Simulation summary

compound  space group  case  experiment  method  result
tetragonal Pt5SbP  P4/mmm, No. 123  (101)-oriented surface  -  DFT (r2SCAN)  surface energy γ 0.73 J/m²
tetragonal LaCuGa3  I4mm, No. 107  -  volume 19.17 Å³/atom (293 K, diffraction)  DFT (r2SCAN)  volume 19.1 A^3/atom